DFT results

Task: estimate the PET-OMat-S (machine-learned potential) result for ordered Hg$_{0.5}$Zn$_{0.5}$Se$_{0.75}$Te$_{0.25}$ [P$\bar{4}$m2].
Answer: elastic constant C44 25.27 GPa, Poisson's ratio (Hill average) 0.320, longitudinal speed of sound in a polycrystal 3.283 km/s, transverse speed of sound in a polycrystal 1.688 km/s and elastic Debye temperature 184.4 K

Task: estimate the r²SCAN result for ordered NaLi$_2$P$_{0.5}$Sb$_{0.5}$ [Pmm2].
Answer: formation energy -0.64 eV/atom

Q: What does TM give for MgYRh$_4$ [F$\bar{4}$3m]?
A: The density of states within about 0.2 eV of the Fermi level is 0.807 states/eV per atom.

Q: What does GGA-PBEsol give for brownmillerite Sr2In2O5 [Ima2] (+1% uniaxial strain along [001])?
A: The volume is 15.5 Å³/atom.
Experimentally, unstrained Sr2In2O5 (Ima2) has a volume of 15.46 Å³/atom (diffraction).

Task: estimate the r²SCAN+D3(BJ)-ATM result for ScAl3N4 [R3m].
Answer: static dielectric constant 9.4
In the lab, Sc0.25Al0.75N (alloy, wurtzite, P63mc) shows a static permittivity of 22 (film, along c, 300 K, capacitance-voltage).

Q: What does GGA-PBEsol give for GaBP$_2$ [P3m1]?
A: The bulk modulus is 110 GPa.

Q: What does LAK give for BaCu$_2$O$_2$ [I4$_1$/amd] (at 3 GPa)?
A: The calculated band gap is 1.75 eV.

Task: estimate the PET-OMat-S (machine-learned potential) result for NbV2Au9 [P-3m1] (remark: doubtful: the cell and its end members may not have kept one structure).
Answer: energy of mixing from VAu3 and NbAu3 in the Pm-3m structure 4.953 meV/atom

Task: estimate the GGA-PBEsol result for HfYB$_4$ [Pmmm].
Answer: lowest optical phonon at the zone centre (negative if imaginary) 182.1 cm⁻¹, electron-phonon coupling constant λ 0.248 and electrons' mean free path at 300 K 16.59 nm

Task: estimate the PBEsol+D3(BJ) result for Al$_3$B$_2$As$_5$ [Imm2].
Answer: calculated band gap 0.53 eV

Q: What does HSE give for MnGaAl$_2$ [I4/mmm] (remark: doubtful)?
A: The volume is 16.0 Å³/atom.

Q: What does GGA-PBEsol give for BaZrCu [P4/nmm] (on the lattice of BaZrPt) (remark: doubtful)?
A: The Drude plasma energy (along c) is 2.447 eV.